{"compound": "Li3Zn2SbO6", "space_group": "C2/m", "system": "(010) surface, 13.4 Å film", "method": "DFT (LDA)", "ionization potential (IP) [eV]": 5.9}
{"compound": "WMoSe4", "space_group": "P-6m2", "system": "I(Se) (next to 3 W), sublattice concentration 1/16", "method": "rev-vdW-DF2", "calculated largest energy gap near the Fermi level [eV]": 0.639, "calculated HOMO-LUMO gap [eV]": 0.000, "expt.": "Mo0.5W0.5Se2 (monolayer, P63/mmc): optical gap 1.57 eV (monolayer, 300 K, photoluminescence)"}
{"compound": "ZrSi2N4", "space_group": "P2_1/m", "method": "DFT-PBE", "average distance d_avg from Zr to the 4 nearest atoms [Å]": 2.065}
{"compound": "LaB6", "space_group": "Pm-3m", "system": "(110) facet, film 11.7 angstroms in thickness", "method": "AM05", "remark": "doubtful: it includes the strain energy of another functional's geometry", "surface energy σ [J/m2]": 3.1}
{"compound": "Sn3SiGe2C2", "space_group": "Cmm2", "method": "DFT-r2SCAN", "volume [Å³ per atom]": 20}
{"compound": "TaWSe4", "system": "sheet", "method": "DFT-r2SCAN", "vacuum work function [eV]": 5.4}
{"compound": "NbWS3Se", "space_group": "P3m1", "method": "DFT (LDA)", "remark": "doubtful: it includes the strain energy of another functional's geometry", "formation energy per atom [eV atom⁻¹]": -1.0}
{"compound": "MgScPtSi", "space_group": "P63mc", "method": "DFT (LDA)", "average DOS within approximately ±0.2 eV of the Fermi level [states/eV per atom]": 0.293}
{"compound": "WP", "space_group": "P6_3mc", "system": "(10-10) facet, film 10.4 angstroms in thickness", "method": "DFT-PBEsol", "⟨dNN⟩ [Å]": 2.375, "extent of the slab's atomic coordinates along the surface normal [Å]": 7.919, "shortest interatomic distance [Å]": 2.302}
{"compound": "TaMoN", "space_group": "P4/nmm", "method": "DFT-r2SCAN", "lattice constant a [Å]": 3.082, "c-axis length [Å]": 7.828, "expt.": "a = 3.081, c = 7.8 Å (diffraction)"}
{"compound": "ScInN2", "space_group": "P4/mmm", "method": "PET-OMat-S (machine-learned potential)", "volume [Å³ per atom]": 12}
{"compound": "CdHg4Te5", "space_group": "I-4m2", "system": "(100) facet, film 4.7 angstroms in thickness", "method": "SevenNet-l3i5 (machine-learned potential)", "surface energy σ [J/m2]": 0.1}
{"compound": "TaMo4", "space_group": "R-3m", "system": "(0001) facet, film 4.6 angstroms in thickness", "method": "DFT-PBEsol", "surface energy σ [J/m2]": 3.2}
{"compound": "Zn4SSeTe2", "space_group": "Amm2", "system": "V(Te)×, calculated in a cell of 32 atoms", "method": "DFT-PBE", "mean radial shift ⟨Δr⟩ of the defect's first neighbours (negative if inward) [Å]": -0.311, "maximum host-atom displacement [Å]": 1.552}
{"compound": "HfZrN2", "space_group": "P4/nmm", "system": "Zr(Hf)×, calculated in a cell of 32 atoms", "method": "DFT-PBEsol", "average DOS within approximately ±0.4 eV of the Fermi level [states/eV per atom]": 0.304}
{"compound": "CaNi2As2", "space_group": "I4/mmm", "system": "(100) facet, film 8.2 angstroms in thickness", "method": "DFT (LDA)", "vacuum work function [eV]": 4.1}
{"compound": "TiSi", "space_group": "Fm-3m", "system": "(110) facet, film 5.3 angstroms in thickness", "method": "DFT-PBEsol", "surface energy σ [J/m2]": 2.2}
{"compound": "TiTaSi4", "space_group": "Amm2", "system": "V(Si)× (site 2 of 4), supercell size: 30 atoms, reference: pure elements", "method": "r2SCAN+SOC", "remark": "doubtful: it includes the strain energy of another functional's geometry", "E_form [eV]": -0.7}
{"compound": "KCNS", "space_group": "Pbcm", "system": "(010) facet, film 13.1 angstroms in thickness", "method": "DFT-r2SCAN", "ionization potential (IP) [eV]": 6.2}
{"compound": "MgZn2O3", "space_group": "Cm", "system": "Zn(Mg)× (site 2 of 2), supercell size: 36 atoms, reference: pure elements", "method": "SevenNet-l3i5 (machine-learned potential)", "E_form [eV]": 2.4}
{"compound": "BiSbSeTe2", "space_group": "P1", "system": "Bi(Se)× (3-fold site), supercell size: 30 atoms, reference: pure elements", "method": "DFT (LDA)", "remark": "doubtful: it includes the strain energy of another functional's geometry", "E_form [eV]": 0.9}
{"compound": "ScNi6C2S2", "space_group": "Pm", "method": "DFT-r2SCAN", "average DOS within approximately ±0.4 eV of the Fermi level [states/eV per atom]": 0.514}
{"compound": "MnS", "space_group": "I4/mmm", "method": "DFT-PBEsol", "magnetic moment per atom [μB per atom]": 2.1}
{"compound": "rutile CoF2", "system": "V(Co)×, -1.6% biaxial strain in the (001) plane, 24-atom supercell", "method": "DFT-PBEsol", "mean radial shift ⟨Δr⟩ of the defect's first neighbours (negative if inward) [Å]": 0.216, "maximum host-atom displacement [Å]": 0.256}